Calculated properties

At the DFT-PBEsol level, LiGaS2 (space group R-3m) shows a theoretical smallest direct gap of 1.526 eV. When LiGaS2 (Pna21) is measured, the optical gap is 4.02 eV (at 80 K, from a Tauc plot of absorption, on a single crystal).
At the DFT (r2SCAN) level, trigonal MgCdS₂ (space group P3m1, trigonal) (fixed MgCdSe₂ cell) shows a theoretical smallest direct gap of 1.985 eV.
At the HSE06@PBE level, GeHfO4 (space group Cmmm) (-2.4% uniaxial strain along [001]) shows a theoretical smallest direct gap of 3.291 eV.
According to DFT-PBEsol, monoclinic Cd₅S₄Se (space group Cm, monoclinic) (+1% biaxial strain parallel to (010)) has a theoretical smallest direct gap of 0.753 eV.
According to DFT-PBEsol, tetragonal HfWO₅ (space group I4mm, tetragonal) has a theoretical smallest direct gap of 1.485 eV.
At the LDA+SOC level, trigonal Ga₄TeSe₃ (space group P3m1, trigonal) (-0.5% biaxial strain parallel to (0001)) shows a theoretical smallest direct gap of 0.173 eV.
At the hybrid DFT (HSE06) level, a freestanding sheet of zirconium nitride bromide (ZrNBr) (biaxial in-plane strain ε = +1%) shows a theoretical smallest direct gap of 3.075 eV.
According to HSE06@PBE, monoclinic InGa₂Al₃N₆ (space group Pm, monoclinic) has a theoretical smallest direct gap of 3.079 eV.
At the DFT (r2SCAN) level, triclinic TiGe₂S₂O₄ (space group P1, triclinic) shows a theoretical smallest direct gap of 2.683 eV.
At the hybrid DFT (HSE06) level, orthorhombic Ti₂N₂S (space group Cmc2₁, orthorhombic) (2 GPa) shows a theoretical smallest direct gap of 2.530 eV.
According to DFT (r2SCAN), trigonal ZrSSe (space group P3m1, trigonal) has a theoretical smallest direct gap of 1.512 eV.
At the HSE06@PBE level, trigonal PbCdSSe (space group P3m1, trigonal) shows a theoretical smallest direct gap of 2.347 eV.
At the GLLB-SC level, monoclinic FePdAs₂Se₂ (space group P2₁, monoclinic) shows a theoretical smallest direct gap of 0.849 eV.
At the DFT (LDA) level, HfZr2TiO8 (space group Pm) (-0.5% uniaxial strain along [001]) shows a theoretical smallest direct gap of 3.589 eV.
At the DFT-PBE level, trigonal Sn₂ZnCd₃SSe₅ (space group P3m1, trigonal) shows a theoretical smallest direct gap of 0.712 eV.
According to PBE0@PBE, tetragonal arsenic pentafluoride (AsF₅) (space group I4/m, tetragonal) ((001) biaxial strain, ε∥ = +1.6%, ε⊥ = 0) has a theoretical smallest direct gap of 6.965 eV.